{"formula": "wurtzite GaP", "sg": "P63mc", "xc": "HSE06", "calculated band gap [eV]": 2.17, "measured": "GaP (P63mc): band gap = 2.19 eV (nanostructure, film, 10 K, photoluminescence excitation)"}
{"formula": "trigonal BaLi2O8W2", "sg": "P-3, #147", "xc": "HSE06", "calculated band gap [eV]": 6.76}
{"formula": "monoclinic GePbS3", "sg": "P21, #4", "xc": "r²SCAN+rVV10", "calculated band gap [eV]": 2.47, "measured": "GePbS3 (monoclinic, P21/c): band gap = 2.4 eV"}
{"formula": "trigonal As2Mg2Pb", "sg": "P-3m1, #164", "xc": "r²SCAN+rVV10", "calculated band gap [eV]": 0.80}
{"formula": "hexagonal Cu3O19Ta7", "sg": "P63/m, #176", "xc": "HSE06", "calculated band gap [eV]": 2.46}
{"formula": "rhombohedral In2Te6Zn3", "sg": "R3, #146", "xc": "HSE06+D3", "calculated band gap [eV]": 1.57}
{"formula": "tetragonal BNaO4Si", "sg": "I-4, #82", "xc": "HSE06", "calculated band gap [eV]": 7.78}
{"formula": "orthorhombic INaSnTe", "sg": "Pmm2, #25", "xc": "r²SCAN+rVV10", "calculated band gap [eV]": 0.53}
{"formula": "CsYCdSe3", "sg": "Cmcm", "xc": "HSE06", "calculated band gap [eV]": 3.10, "measured": "optical gap = 2.54 eV (for light along the 11.1 Å axis, at an unstated temperature, by optical absorption, on a single crystal)"}
{"formula": "monoclinic Ga5O12Sc3", "sg": "Pm, #6", "xc": "an optimally tuned hybrid with spin-orbit coupling", "calculated band gap [eV]": 5.73}
{"formula": "tetragonal Al3IrSr", "sg": "I4mm, #107", "xc": "r2SCAN", "calculated band gap [eV]": 0.00}
{"formula": "cubic Cs2I6Te", "sg": "Fm-3m, #225", "xc": "DD-RSH-CAM with spin-orbit coupling", "calculated band gap [eV]": 2.12, "measured": "optical gap = 1.52 eV (optical)"}
{"formula": "B1 OZn", "xc": "HSE06", "calculated band gap [eV]": 2.74, "measured": "OZn (phase not stated): band gap = 3.37 eV (intrinsic OZn)"}
{"formula": "monoclinic ordered Rb0.5K0.5TaO3", "sg": "Cm, #8", "xc": "r2SCAN", "calculated band gap [eV]": 2.77}
{"formula": "monoclinic BiKO2", "sg": "C2/c, #15", "xc": "HSE06", "calculated band gap [eV]": 2.61}
{"formula": "orthorhombic O2PbPd", "sg": "Imma, #74", "xc": "rev-vdW-DF2", "calculated band gap [eV]": 0.00}
{"formula": "trigonal Na20Pt3Sr6", "sg": "P-3, #147", "xc": "PBEsol", "calculated band gap [eV]": 0.00}
{"formula": "Ca3Pt", "sg": "Cmcm", "xc": "LDA", "calculated band gap [eV]": 0.00}
{"formula": "Lu4O5S", "sg": "P-3m1", "xc": "HSE06", "calculated band gap [eV]": 4.38}
{"formula": "Cs3Na2TaO5", "sg": "Cc", "xc": "HSE06", "calculated band gap [eV]": 3.81}
{"formula": "tetragonal F2Rb", "sg": "I4/mmm, #139", "xc": "HSE06", "calculated band gap [eV]": 3.98}
{"formula": "tetragonal YZn12", "sg": "I4/mmm, #139", "xc": "r²SCAN+rVV10", "calculated band gap [eV]": 0.00}
{"formula": "CuFeS2", "sg": "I-42d", "xc": "HSE06", "calculated band gap [eV]": 1.57, "measured": "band gap = 0.53 eV (chalcopyrite, 298 K)"}
{"formula": "monoclinic BaFS2Sb", "sg": "P21, #4", "xc": "r²SCAN+rVV10", "calculated band gap [eV]": 1.94}
{"formula": "Al2MgO4 spinel", "sg": "Fd-3m, #227", "xc": "HSE06", "calculated band gap [eV]": 7.18}
{"formula": "orthorhombic AuCuS", "sg": "Cmcm, #63", "xc": "HSE06", "calculated band gap [eV]": 0.83}
{"formula": "monoclinic I3PZn3", "sg": "Pm, #6", "xc": "HSE06", "calculated band gap [eV]": 3.07}
{"formula": "Ba6N3ClF2", "sg": "P-3m1", "xc": "G0W0 with spin-orbit coupling", "calculated band gap [eV]": 2.11}
{"formula": "monoclinic Li2S3Ti", "sg": "C2/c, #15", "xc": "r²SCAN+rVV10", "calculated band gap [eV]": 1.02}
{"formula": "orthorhombic CuNd2RbS4", "sg": "Cmcm, #63", "xc": "HSE06", "remark": "4f levels left out", "calculated band gap [eV]": 1.81}
{"formula": "cubic LiO4Re", "sg": "F-43m, #216", "xc": "HSE06", "calculated band gap [eV]": 5.96}
{"formula": "zircon-type BNbO4", "xc": "HSE06", "calculated band gap [eV]": 4.24}